First-principles data

barium disilicide (BaSi2) [C2/m, #12] by HSE06 → density of states within about 0.2 eV of the Fermi level 0.288 states/eV per atom
iron monoaluminide (FeAl) [Cmcm, #63] by PBEsol+SOC → density of states within about 0.2 eV of the Fermi level 0.634 states/eV per atom, largest spin moment on one atom 1.787 μB, largest orbital moment on one atom, in size 0.063 μB; vs lab value: FeAl (Pm-3m): ordered moment = 0 μB (for Fe)